First-principles data

HfZr₅N₆ in Cm / PBEsol / a 12.16 angstrom / cell parameter along the b axis 3.157 angstrom / lattice constant c 7.711 angstrom / D_calc 8.483 g/cm³ / mean nearest-neighbor separation 2.263 angstrom / conventional unit-cell parameter β 108.1 degrees
Ga₂SeS in P3m1 / PBE+D3(BJ) / a 3.682 angstrom / lattice constant c 31.20 angstrom / D_calc 4.542 g/cm³ / mean nearest-neighbor separation 2.407 angstrom
Li2Co3TaO8 in R-3m, +2% uniaxial strain along [0001] / PBEsol / a 5.742 angstrom / lattice constant c 14.15 angstrom / D_calc 6.162 g/cm³ / mean nearest-neighbor separation 1.909 angstrom / shortest O–neighbor distance in the first coordination shell 1.901 angstrom / longest O–X distance (X = first-shell neighbor) 2.032 angstrom
WAsBr in P6̄m2, under 1.5 GPa / PBE+D3(BJ) / a 3.110 angstrom / lattice constant c 13.41 angstrom / D_calc 10.01 g/cm³ / mean nearest-neighbor separation 2.622 angstrom / shortest As–neighbor distance in the first coordination shell 2.595 angstrom / longest As–X distance (X = first-shell neighbor) 2.595 angstrom
MoSSe, 2D slab / PBE / a 3.249 angstrom / mean nearest-neighbor separation 2.458 angstrom / thickness d from the bottommost to the topmost atom 3.234 angstrom / shortest Mo–neighbor distance in the first coordination shell 2.420 angstrom / longest Mo–X distance (X = first-shell neighbor) 2.535 angstrom
GaAl2PAs2 in I-4m2, +3% biaxial strain in the (001) plane / PBE / a 4.128 angstrom / lattice constant c 16.44 angstrom / D_calc 3.610 g/cm³ / mean nearest-neighbor separation 2.466 angstrom / shortest Ga–neighbor distance in the first coordination shell 2.505 angstrom / longest Ga–X distance (X = first-shell neighbor) 2.505 angstrom
SnSi₃O₈ in Pmm2 / PBE / a 6.216 angstrom / cell parameter along the b axis 6.227 angstrom / lattice constant c 5.683 angstrom / D_calc 4.997 g/cm³ / mean nearest-neighbor separation 1.811 angstrom / shortest Si–neighbor distance in the first coordination shell 1.712 angstrom
CuO in P4₂/mmc / PBEsol / a 2.906 angstrom / lattice constant c 5.123 angstrom / D_calc 6.106 g/cm³ / mean nearest-neighbor separation 1.937 angstrom / shortest distance between copper and a neighbouring atom 1.937 angstrom [expt.: CuO (C2/c): density = 6.4 g/cm³ (293 to 298 K)]
magnetite (Fe3O4) in Fd-3m / PBEsol / a 8.267 angstrom / D_calc 5.445 g/cm³ / mean nearest-neighbor separation 1.905 angstrom [expt.: a = 8.39 Å, density = 5.18 g/cm³ (magnetite, inverse spinel)]
ZnNb2Se6 in P42/mnm / PBE / a 6.214 angstrom / lattice constant c 11.13 angstrom / D_calc 5.601 g/cm³ / mean nearest-neighbor separation 2.560 angstrom / shortest Zn–neighbor distance in the first coordination shell 2.571 angstrom / longest Zn–X distance (X = first-shell neighbor) 2.632 angstrom
Hg₃S₂Se in P3m1, under 4 GPa / PBE / a 4.199 angstrom / lattice constant c 10.32 angstrom / D_calc 7.847 g/cm³ / mean nearest-neighbor separation 2.554 angstrom / shortest Hg–neighbor distance in the first coordination shell 2.525 angstrom / longest Hg–X distance (X = first-shell neighbor) 2.645 angstrom
Mg6Mn16Ge6Si in Fm-3m / PBE / a 11.92 angstrom
Na6MnO5 in I4mm / PBE+U / a 7.509 angstrom / lattice constant c 5.417 angstrom
Sn₂Ge₃SiN₈ in Cm, +2.4% uniaxial strain parallel to [001] / PBEsol / a 10.29 angstrom / cell parameter along the b axis 5.951 angstrom / lattice constant c 6.146 angstrom / D_calc 6.477 g/cm³ / mean nearest-neighbor separation 1.952 angstrom / shortest N–neighbor distance in the first coordination shell 1.907 angstrom
GeBiSbTe₄, 2D slab / PBEsol / a 4.222 angstrom / mean nearest-neighbor separation 2.967 angstrom / thickness d from the bottommost to the topmost atom 11.01 angstrom
Al2AsSb in P3m1, +4.5% uniaxial strain along [1-100] / PBE / a 4.349 angstrom / lattice constant c 6.904 angstrom / D_calc 3.790 g/cm³ / mean nearest-neighbor separation 2.553 angstrom / shortest Al–neighbor distance in the first coordination shell 2.498 angstrom / longest Al–X distance (X = first-shell neighbor) 2.701 angstrom
Ag₂TaNbO₆ in R3, biaxially strained by +2.4% in the (0001) plane / PBEsol / a 5.607 angstrom / lattice constant c 13.47 angstrom / D_calc 7.953 g/cm³ / mean nearest-neighbor separation 2.035 angstrom / shortest Ag–neighbor distance in the first coordination shell 2.441 angstrom / longest Ag–X distance (X = first-shell neighbor) 2.449 angstrom
Al₃PAs₂ in Imm2, +2% uniaxial strain parallel to [010] / PBEsol / a 3.965 angstrom / cell parameter along the b axis 12.13 angstrom / lattice constant c 5.543 angstrom / D_calc 3.262 g/cm³ / mean nearest-neighbor separation 2.407 angstrom / shortest Al–neighbor distance in the first coordination shell 2.386 angstrom
AgNbP₂ in R3̄m / PBEsol / a 3.120 angstrom / lattice constant c 23.36 angstrom / D_calc 6.643 g/cm³ / mean nearest-neighbor separation 2.589 angstrom
AlTaO₄ in Cmc2₁, biaxially strained by -0.75% in the (001) plane / PBEsol / a 3.591 angstrom / cell parameter along the b axis 15.81 angstrom / lattice constant c 4.978 angstrom / D_calc 6.388 g/cm³ / mean nearest-neighbor separation 1.834 angstrom / shortest Ta–neighbor distance in the first coordination shell 1.815 angstrom [expt.: unstrained AlTaO4 (alumotantite, Pbcn): density = 7.47 g/cm³]
Ca2Ni7ZnP3 in I-4m2 / PBE / a 3.878 angstrom / lattice constant c 24.12 angstrom
Li6PAs in P-6m2 / PBE / a 4.315 angstrom / lattice constant c 7.701 angstrom / D_calc 1.973 g/cm³ / mean nearest-neighbor separation 2.507 angstrom / shortest As–neighbor distance in the first coordination shell 2.491 angstrom / longest As–X distance (X = first-shell neighbor) 2.812 angstrom
NiAu₂In₃ in P3m1 / PBEsol / a 3.518 angstrom / lattice constant c 11.32 angstrom / D_calc 10.91 g/cm³ / mean nearest-neighbor separation 2.680 angstrom
VPtTe4 in P2/m, +1.5% uniaxial strain along [001] / PBE+D3(BJ) / a 5.619 angstrom / cell parameter along the b axis 3.807 angstrom / lattice constant c 6.951 angstrom / D_calc 8.451 g/cm³ / mean nearest-neighbor separation 2.696 angstrom / shortest Te–neighbor distance in the first coordination shell 2.679 angstrom